First-principles data

AgInGa5 [P4/mmm], +1.2% biaxial strain in the (110) plane by r2SCAN → calculated energy band gap 0.00 eV
chalcopyrite TlCuTe2, same cell size and shape as CuInTe2 by LDA → N(E) within ~0.2 eV of EF 0.085 states/eV per atom
ZnCaO2 [P2_1/m, no. 11], 2 GPa by PBEsol → atomic volume 12.3 Å³/atom
GaInAg2Y4 [R-3m, no. 166] by MS0 → E_f -0.56 eV atom⁻¹
Ba3MgTa2O9 [P-3m1], at 9 GPa by PBEsol → atomic volume 12.8 Å³/atom; vs measured: Ba3MgTa2O9 (P-3m1) at ambient pressure: volume = 13.65 Å³/atom (diffraction)
RhKF6 [R-3, no. 148], (10-10) in-plane biaxial strain of +2% by r2SCAN → unit cell dimension c 7.344 Å, ρ 3.668 g/cc, mean distance to the closest neighbouring atom 1.985 Å, shortest bond length from K to its first coordination sphere 2.768 Å, d_max from K to its first coordination shell 3.008 Å, strain component in the direction normal to (10-10) -1.398 %; vs measured: unstrained RhKF6 (R-3): c = 7.36 Å (powder XRD)
GaAl3P4S12Se4 [P1, no. 1], (001) in-plane biaxial strain of -1% by HSE06 → calculated minimum direct band gap 3.186 eV
AgK5O2Se [P4/mmm, no. 123], uniaxially strained by +1% along [001] by HSE06 → atomic volume 28.8 Å³/atom
AgNCO [Cmcm] by r2SCAN+rVV10 → bulk elastic modulus 28 GPa
Pt3PdCo4 [Cm, no. 8], +2.25% shear, axes [100] and [010] by EAM (force field) → shear stress 1.630 GPa
Al2Ni8P [Immm, no. 71], uniaxially strained by -1.2% along [100] by r2SCAN → N(E) within ~0.4 eV of EF 0.679 states/eV per atom, ΔE vs. the undeformed cell 1.531 meV per atom, σ (uniaxial, tension positive) -3.508 GPa
Zn4CuBa5 [P4/mmm, no. 123] by PET-MAD-S 1.6 (machine-learned potential) (remark: without LO-TO splitting) → highest optical phonon frequency at Γ 104 cm-1
Sn3GeN2 [P6_3/mmc, no. 194] by r2SCAN → E_f 0.49 eV atom⁻¹
TiSc2Mg2 [I4/mmm, no. 139], +2.25% shear, axes [001] and [110] by HSE06 → N(E) within ~0.2 eV of EF 0.381 states/eV per atom
SnPb4S3Se2 [I4/mmm, no. 139], uniaxially strained by +1% along [110] by N12 → calculated energy band gap 0.29 eV
PdTiGe [Pnma, no. 62] by r2SCAN → E_f -0.75 eV atom⁻¹